Experiment gives unstrained CoSi2 (Fm-3m) a volume of 12.87 Å³/atom (diffraction). When fluorite-type cobalt disilicide (space group Fm-3m, cubic) (under uniaxial strain of +3% in the [111] direction) is calculated with DFT-PBE, the average volume per atom is 13.0 A^3/atom.
We ran DFT-PBEsol on Au2Cu (space group P-3m1, trigonal) (under biaxial strain of +0.75% in the (0001) plane) and found that its computed energy band gap is 0.00 eV.
When Cu2GaInO4 (space group P-3m1, trigonal) is calculated with PBE+U, the electron effective mass m* is 0.40 m_e.
Experiment gives AlSb (F-43m) a volume of 28.86 Å³/atom (diffraction). When AlSb (aluminum antimonide) (space group Cmcm, orthorhombic) is calculated with DFT-r2SCAN, the average volume per atom is 25.0 A^3/atom.